Calculated properties

HSE gives Br substituting for S (next to 3 In) in InGaS2 [P-6m2] (6.25% Br) (remark: doubtful) a calculated largest gap near E_F of 0.717 eV, a net spin magnetic moment per cell of 0.500 μB and a largest atomic spin magnetic moment of 0.062 μB.
optB88-vdW predicts that cubic TaC has a volume per atom of 11.3 Å³/atom. In the lab, it shows a volume of 11.04 Å³/atom (diffraction).
GGA-PBE predicts that the (1 1 0) surface plane of gamma TiAl (16.0 Å thick layer) has a ⟨d_NN⟩ of 2.804 Å, a geometric slab thickness excluding atomic radii of 13.93 Å and a closest atom–atom distance of 2.786 Å.
GGA-PBEsol predicts that orthorhombic NaO4Cl [Cmcm, orthorhombic] has a ΔE_f of -0.68 eV/atom. When it is measured, the formation enthalpy is -383.3 kJ/mol (298.15 K, evaluated thermochemical table).
GGA-PBE gives Al6As5P [Cm, monoclinic] an a of 6.972 Å, a cell parameter along the b axis of 12.08 Å, a lattice parameter c of 6.972 Å, a density ρ of 3.405 g/cc, a ⟨d_NN⟩ of 2.442 Å and a cell angle beta (conventional cell) of 109.5 deg.
GGA-PBEsol gives neutral antisite C on the Sn sublattice in Sn2Si4C3Ge3 [Pmm2, orthorhombic] (24 atoms per supercell) a DOS within ~0.4 eV of E_F of 0.108 states/eV per atom.
r²SCAN predicts that the (11-20) surface plane of GaBN2 [P3m1, trigonal] (7.2 Å thick layer) has an IP of 5.40 eV.
GGA-PBE predicts that the (1 1 1) surface plane of Cu2O [Pn-3m, cubic] (7.5 Å thick layer) has a ⟨d_NN⟩ of 1.858 Å, a geometric slab thickness excluding atomic radii of 6.275 Å and a closest atom–atom distance of 1.838 Å.